First-principles data

MS-B86bl run on CsGdS2 (space group P63/mmc) finished: magnetic moment = 1.8 μB per atom
WC run on orthorhombic PtCo2 (space group Cmcm, No. 63) finished: magnetic moment = 1.3 μB per atom
DFT-PBEsol run on cubic MnRhSb (space group F-43m, No. 216) finished: magnetic moment = 1.1 μB per atom; vs experiment: saturation moment per atom 1.21 μB (C1_b half-Heusler)
DFT-PBEsol run on tetragonal VOsPt2 (space group P4/mmm, No. 123) finished: magnetic moment = 0.1 μB per atom
hybrid DFT (HSE06) run on tetragonal IrAsO4 (space group I4_1md, No. 109) finished: magnetic moment = 0.0 μB per atom
rSCAN run on PVO4 (space group I41/amd) finished: magnetic moment = 0.3 μB per atom
DFT (r2SCAN) run on TiPtFeAl (space group I-4m2) finished: magnetic moment = 0.3 μB per atom
r2SCAN+D3(BJ) run on monoclinic SnVS4 (space group P2/m, No. 10) finished: magnetic moment = 0.2 μB per atom
hybrid DFT (HSE06) run on cubic Mn2CoGa (space group F-43m, No. 216) finished: magnetic moment = 2.5 μB per atom; vs experiment: saturation moment per atom 0.5125 μB (polycrystal, 5 K, SQUID VSM magnetisation)
DFT (r2SCAN) run on rhombohedral Cu2MoBr6 (space group R-3, No. 148) finished: magnetic moment = 0.2 μB per atom
DFT-PBEsol run on monoclinic VSCl (space group C2/m, No. 12) finished: magnetic moment = 0.2 μB per atom
TASK run on monoclinic CaMnCl6 (space group C2, No. 5) finished: magnetic moment = 0.4 μB per atom
hybrid DFT (HSE06) run on monoclinic Fe2Pt3Mn (space group C2/m, No. 12) (remark: not the ground state) finished: magnetic moment = 2.0 μB per atom
PBEsol+SOC run on tetragonal TiMnAl2 (space group P4/mmm, No. 123) finished: magnetic moment = 0.6 μB per atom
HSE12s run on tetragonal Sr2Mn2OSe2F2 (space group I4/mmm, No. 139), at 12 GPa finished: magnetic moment = 1.1 μB per atom
WC run on orthorhombic MnCd3O4 (space group Pmmm, No. 47) (remark: not the ground state) finished: magnetic moment = 0.6 μB per atom
TASK run on hexagonal CrSnO2 (space group P6_3/mmc, No. 194), biaxially strained by -0.75% in the (11-20) plane finished: magnetic moment = 0.7 μB per atom
PBEsol+SOC run on CrMn2Ru (space group Fm-3m) (remark: doubtful) finished: magnetic moment = 1.0 μB per atom
HISS run on cubic Mn3Pt (space group Pm-3m, No. 221) finished: magnetic moment = 3.4 μB per atom
OFR2 run on Heusler MnCo2Sn, under uniaxial strain of -1.5% in the [110] direction finished: magnetic moment = 1.3 μB per atom; vs experiment: unstrained MnCo2Sn (Fm-3m): saturation moment per atom 1.27 μB (saturation magnetisation)
hybrid DFT (HSE06) run on Ti3Cu4 (space group I4/mmm), +0.5% uniaxial strain along [001] finished: magnetic moment = 0.1 μB per atom
PBEsol+SOC run on trigonal VSTe (space group P3m1, No. 156) finished: magnetic moment = 0.4 μB per atom
DFT-PBEsol run on B2 MnPd (space group Pm-3m, No. 221), biaxially strained by -1.2% in the (001) plane (remark: not the ground state) finished: magnetic moment = 2.2 μB per atom
DFT (r2SCAN) run on LaIrCoO6 (space group P312) finished: magnetic moment = 0.3 μB per atom